DFT results

We ran PBE+D3(BJ) on TiS3 (P21/m) (-1.5% biaxial strain in the (001) plane) and found that its volume is 17 Å³/atom. Measurements on unstrained TiS3 (P21/m) find a volume of 18.12 Å³/atom (293 K, diffraction).
When Ge3C (P63mc) (+2.25% biaxial strain in the (0001) plane) is calculated with MS2, the calculated band gap is 0.0 eV.